First-principles data

r2SCAN+D4 run on Ga3AlPSb3 [Cm] finished: average volume per atom = 26 Å³ per atom
DFT (PBEsol) run on ordered Cd₀.₂₅Mg₀.₇₅S [R3m, no. 160], 0.5 GPa finished: average volume per atom = 23 Å³ per atom
PET-OMat-S (machine-learned potential) run on GaIn₃P₂Sb₂ [C2/m, no. 12] finished: average volume per atom = 24 Å³ per atom
EAM (force field) run on Ni₂Co₂PdPt [Imm2, no. 44] finished: average volume per atom = 12 Å³ per atom
DFT (PBEsol) run on InP [P6̄m2, no. 187] finished: average volume per atom = 21 Å³ per atom; vs measured: InP (F-43m): volume 25.03 Å³/atom (diffraction)
hybrid DFT (HSE06) run on InAuRa₂O₄ [P4/mmm, no. 123], (110) in-plane biaxial strain of +0.75% finished: average volume per atom = 19 Å³ per atom
PET-OMat-S (machine-learned potential) run on ordered SnS₁.₇₅Se₀.₂₅ [R3m, no. 160], 4.5 GPa finished: average volume per atom = 22 Å³ per atom
DFT (r2SCAN) run on Al₅Nb [Cm, no. 8] finished: average volume per atom = 16 Å³ per atom